DFT results

MoPd₂ intermetallic in Cmcm, No. 63 by GGA-PBEsol → atomic volume 14.6 A^3/atom
Ta₈Rh intermetallic in I4/mmm, No. 139 by PET-OMat-S (machine-learned potential) → atomic volume 17.7 A^3/atom
AlGa4P2As3 in Cm by GGA-PBEsol → atomic volume 21.7 A^3/atom
Ru₆Co₆CuNi₃ intermetallic in Fmm2, No. 42 by GGA-PBEsol → atomic volume 11.6 A^3/atom
MnAuGa₂ intermetallic in Pmma, No. 51 by MACE-MPA-0 (machine-learned potential) → atomic volume 16.3 A^3/atom
Cs2MgCdSbAs in I212121 by r²SCAN → atomic volume 34.3 A^3/atom
Zr₂V₃Pt intermetallic in P6₃/mmc, No. 194 by GGA-PBEsol → atomic volume 16.2 A^3/atom
Sr₂Pd₆Sn intermetallic in C2/m, No. 12 by BLYP → atomic volume 22.0 A^3/atom
Ga₂AlPAs₂ in Imm2, No. 44 by GGA-PBEsol → atomic volume 21.9 A^3/atom
Ca3Ni7SiGe in R3m by MACE-MPA-0 (machine-learned potential) → atomic volume 15.3 A^3/atom
LaCu₂InGe (lanthanum copper indium germanide) in P4/nmm, No. 129 by GGA-PBEsol → atomic volume 19.0 A^3/atom
Zr₃CP in Cmcm, No. 63 by r²SCAN → atomic volume 16.7 A^3/atom
Cd2ZnTe3 in Cc by GGA-PBEsol → atomic volume 31.9 A^3/atom
Ag₂PbMnCl₆ (silver lead manganese chloride) in R-3, No. 148 by r2SCAN+rVV10 → atomic volume 25.3 A^3/atom
Zn₅HgTe₆ (zinc mercury telluride) in P31m, No. 157 by GGA-PBEsol → atomic volume 28.9 A^3/atom
GaAl₃PSb₃ in R3m, No. 160 by GGA-PBEsol → atomic volume 26.9 A^3/atom
CoMoAs2 in P63/mmc by GGA-PBEsol → atomic volume 14.5 A^3/atom
FeAu₂Zn intermetallic in Fm-3m, No. 225 by GGA-PBEsol → atomic volume 14.9 A^3/atom
CoSb2-type iridium pernitride by N12 → atomic volume 9.0 A^3/atom
Au₅CuBi₄ intermetallic in I4, No. 79 by r²SCAN → atomic volume 22.6 A^3/atom
BaAlSnH (barium aluminum tin hydride) in P3m1, No. 156 by GGA-PBEsol → atomic volume 23.3 A^3/atom
Nb₈B₄Sn₂SeS in Imm2, No. 44 by SevenNet-l3i5 (machine-learned potential) → atomic volume 15.8 A^3/atom
Mg₂MnPd₃ intermetallic in P-3m1, No. 164 by r²SCAN (remark: not the ground state) → atomic volume 15.4 A^3/atom
Pd₃Ni₇ intermetallic in C2/m, No. 12 by PET-OMat-S (machine-learned potential) → atomic volume 12.2 A^3/atom
ZrCl₂ (zirconium dichloride) in Fmm2, No. 42 by LDA → atomic volume 20.3 A^3/atom; vs observed: ZrCl2 (R3m): volume 21.33 Å³/atom (diffraction)
Sn₅S₆ (tin sulfide) in C2/m, No. 12 by HSE06 → atomic volume 26.8 A^3/atom
SnSi₃C in Imm2, No. 44 by r²SCAN → atomic volume 18.4 A^3/atom
VMo₂C₂ (vanadium molybdenum carbide) in R-3m, No. 166 by PET-OMat-S (machine-learned potential) → atomic volume 11.1 A^3/atom
Co₄CN in Fdd2, No. 43 by r²SCAN → atomic volume 9.0 A^3/atom
Ti₂CrIr intermetallic in Fm-3m, No. 225 by MACE-MPA-0 (machine-learned potential) → atomic volume 14.2 A^3/atom
TaTiNi10 in C2/m by SevenNet-0 (machine-learned potential) → atomic volume 11.5 A^3/atom
Zn4TeS3 in P-43m by GGA-PBEsol → atomic volume 21.3 A^3/atom